Computed values

orthorhombic O3PbTi (space group #38) by rev-vdW-DF2 -> calculated band gap 1.90 eV
greenockite (CdS) by MS2 -> calculated band gap 1.52 eV [lab value: band gap 2.42 eV (bulk)]
tetragonal Ge2STe (space group #123) by GGA-PBE -> calculated band gap 0.00 eV
SnHfO3 (space group R-3), +3% biaxial strain in the (0001) plane, other dimensions held by rev-vdW-DF2 -> calculated band gap 2.51 eV
orthorhombic FeGeSi (space group #46), nonmagnetic calculation by GGA-PBEsol -> calculated band gap 0.00 eV
t-O2Zr by TPSS -> calculated band gap 4.29 eV [lab value: band gap 5.8 eV (tetragonal)]
CsNaMnF6 (space group F-43m) by GGA-PBEsol -> calculated band gap 2.51 eV
tetragonal MoO6W (space group #103), under biaxial strain of -1.5% in the (001) plane by GGA-PBEsol -> calculated band gap 0.90 eV
tetragonal Ba2O6SnZr (space group #123), under biaxial strain of +1% in the (001) plane by GGA-PBE -> calculated band gap 2.27 eV [lab value: unstrained BaZr0.5Sn0.5O3 (alloy, Pm-3m): band gap 4.2 eV (UV-vis diffuse reflectance at room temperature)]
rhombohedral Ba3O9W2 (space group #167) by HSE06@PBE -> calculated band gap 5.30 eV
tetragonal Rh2Si2Y (space group #139), under 4 GPa by r²SCAN -> calculated band gap 0.00 eV
monoclinic Al2GaInP4 (space group #6) by optB88-vdW -> calculated band gap 1.47 eV
zinc-blende ZnSe (space group F-43m), +3% biaxial strain in the (001) plane by HSE06@PBE -> calculated band gap 2.12 eV [lab value: unstrained ZnSe (F-43m): band gap 2.8 eV (bulk)]
K2Ge2Se5 (space group P21/m), +2.25% shear strain between [001] and [010] by GGA-PBE (remark: doubtful: the k-points may have missed a band edge, or a crossing of bands) -> calculated band gap 1.80 eV
trigonal C3Ge2Si (space group #156) by PBEsol0 -> calculated band gap 2.16 eV
monoclinic SSe2TeZn4 (space group #6), under biaxial strain of -0.75% in the (010) plane by GGA-PBE -> calculated band gap 0.92 eV